DFT results

DFT (r2SCAN) run on tetragonal rutile stannic oxide, +1.6% (001) biaxial strain finished: mean atomic volume = 12.3 Å^3/atom [lab value: unstrained SnO2 (P42/mnm): volume = 11.92 Å³/atom (diffraction)]
optB88-vdW run on Sr2TiSnO6 in I4/m, -1.5% (100) biaxial strain (remark: doubtful) finished: CBM effective mass = 0.58 m_e
DFT-PBEsol run on anti-Ruddlesden-Popper Ca4Sb2O finished: density = 3.998 g/cm^3, ⟨dNN⟩ = 2.658 angstrom, a-axis lattice constant = 4.649 angstrom, unit cell dimension c = 16.14 angstrom, average distance from the Ca site to its first coordination shell = 2.436 angstrom [lab value: a = 4.677, c = 16.342 Å (diffraction)]
DFT-PBEsol run on Ti2HfCN2 in P3m1 finished: a-axis lattice constant = 3.082 angstrom, unit cell dimension c = 7.485 angstrom, density = 8.476 g/cm^3, ⟨dNN⟩ = 2.152 angstrom
hybrid DFT (HSE06) run on rock-salt aluminum nitride, -1.6% (111) biaxial strain finished: calculated lowest direct bandgap = 7.729 eV [lab value: AlN (F-43m): smallest direct gap = 5.93 eV (film, spectroscopic ellipsometry)]
PET-OMat-S (machine-learned potential) run on RuTe2 (ruthenium ditelluride) in Pa-3 finished: mean atomic volume = 22.4 Å^3/atom [lab value: volume = 21.75 Å³/atom (diffraction)]
HSE06+D3(BJ) run on LiSbSe2, isolated sheet, biaxially strained in plane by -1% (remark: doubtful: the step to a band edge, which was taken from another method's bands, may not hold here) finished: calculated energy gap = 0.00 eV
revPBE run on Li4AsH in I4_1/a finished: hole effective mass (harmonic mean over directions) = 0.955 m_e
DFT-PBEsol run on HfSnGe2O8 in Cmm2, +1.5% (001) biaxial strain finished: total (electronic + ionic) dielectric constant = 19.3
DFT (r2SCAN) run on ordered In0.5Ga0.5As in Aem2, uniaxially strained by -0.5% along [001] finished: mean atomic volume = 25.4 Å^3/atom
DFT (LDA) run on TiSi5N8 in F-43m finished: calculated energy gap = 3.09 eV
PET-MAD-S 1.6 (machine-learned potential) run on In8SeS4Te3 in Cmm2 finished: lowest optical phonon frequency at Γ (imaginary shown as negative) = -41.54 cm-1
PET-OMat-S+D3(BJ) (machine-learned potential) run on Mo4SSe4Te3 in P3m1, +3% biaxial strain in the (0001) plane finished: strain-induced change in total energy = 22.03 meV/atom, direction-averaged in-plane stress σip (positive for tension) = 5.356 GPa
DFT-PBE run on Hf2ZrNb2N5 in I4mm finished: a-axis lattice constant = 3.178 angstrom, unit cell dimension c = 22.61 angstrom, density = 10.24 g/cm^3, ⟨dNN⟩ = 2.232 angstrom
PBEsol+D3(BJ)-ATM run on cubic perovskite YAlO3 in Pm-3m finished: E_f = -3.38 eV atom⁻¹ [lab value: YAlO3 (perovskite, Pnma): formation enthalpy = -1813.4 kJ/mol (298 K)]
DFT-PBEsol run on Al5N2P3 in Imm2 finished: density = 2.721 g/cm^3, ⟨dNN⟩ = 2.076 angstrom, a-axis lattice constant = 3.512 angstrom, unit-cell edge length b = 18.39 angstrom, unit cell dimension c = 4.835 angstrom, average distance from the Al site to its first coordination shell = 2.087 angstrom
PET-MAD-S 1.6 (machine-learned potential) run on Mg2CdZnSe4 in Pm, uniaxially strained by +2% along [100] (remark: without LO-TO splitting) finished: top zone-centre optical mode = 295 cm-1
r2SCAN+D3(BJ) run on CuTe2I in P21/c finished: a-axis lattice constant = 8.644 angstrom, unit-cell edge length b = 5.029 angstrom, unit cell dimension c = 12.84 angstrom, density = 5.897 g/cm^3, ⟨dNN⟩ = 2.557 angstrom, lattice angle β of the conventional cell = 116.0 ° [lab value: a = 8.665, b = 4.914, c = 16.496 Å (single crystal, 293 K, single-crystal X-ray diffraction, on the paper's own axes)]
DFT-PBEsol run on LaCrGe3 in P6_3/mmc finished: a-axis lattice constant = 6.125 angstrom, unit cell dimension c = 5.652 angstrom, density = 7.392 g/cm^3, ⟨dNN⟩ = 2.592 angstrom [lab value: a = 6.169, c = 5.752 Å (hexagonal perovskite, 5 K, neutron powder diffraction)]
DFT-PBEsol run on chalcopyrite AGS, under 1 GPa pressure finished: volume change = -1.329 %
DFT (LDA) run on h-scandium mononitride in P6_3/mmc finished: Voigt–Reuss–Hill shear modulus = 73.51 GPa, isotropic Young's modulus in the Voigt–Reuss–Hill (VRH) scheme = 194.4 GPa, ν (Hill average) = 0.322
DFT-PBE run on FeNi2 in I4/mmm finished: density = 8.594 g/cm^3, ⟨dNN⟩ = 2.504 angstrom, a-axis lattice constant = 2.513 angstrom, unit cell dimension c = 10.60 angstrom, minimum nearest-neighbour distance for Ni = 2.504 angstrom [lab value: FeNi2 (awaruite, Pm-3m): density = 8.1 g/cm³ (natural mineral, specific gravity, minor Co, S and SiO2)]
GW (G0W0 from PBE) run on ZnSiN2 (zinc silicon nitride) in P3m1 finished: calculated lowest direct bandgap = 1.741 eV
r2SCAN+D3(BJ) run on ordered Ti0.5Zr0.5Te2 in P2/m, under 4 GPa pressure finished: density of states N(E) averaged over approximately EF ± 0.2 eV = 0.312 states/eV per atom
DFT-PBEsol run on AuAg9In2 in Cmmm, uniaxially strained by +1.6% along [100] finished: density of states N(E) averaged over approximately EF ± 0.4 eV = 0.294 states/eV per atom, tension-positive uniaxial stress = 1.554 GPa
MACE-MPA-0 (machine-learned potential) run on AgScPBr in R3m (remark: without LO-TO splitting) finished: top zone-centre optical mode = 279 cm-1
DFT-PBEsol run on ordered Hf0.25Zr0.75O2 in C222 finished: calculated energy gap = 3.98 eV
rev-vdW-DF2 run on PtPdSe3S in P21, +1.5% uniaxial strain along [010] finished: distance from Pd to its farthest first-shell neighbor = 2.470 angstrom, average lateral strain = -0.708 %
DFT-PBEsol run on Cu3Sn in P-6m2 (remark: doubtful) finished: average electron speed at the Fermi level = 7.522 10⁵ m/s
PET-OMat-S (machine-learned potential) run on CoNiSi2 in P4/mmm, -3.6% (100) biaxial strain finished: strain-induced change in total energy = 6.921 meV/atom, direction-averaged in-plane stress σip (positive for tension) = -2.396 GPa
DFT (LDA) run on Al2AsP in P-6m2 finished: mean atomic volume = 24.1 Å^3/atom
DFT (r2SCAN) run on ordered InP0.5As0.5 in P3m1, +2% (0001) biaxial strain finished: strain-induced change in total energy = 8.661 meV/atom, direction-averaged in-plane stress σip (positive for tension) = 2.478 GPa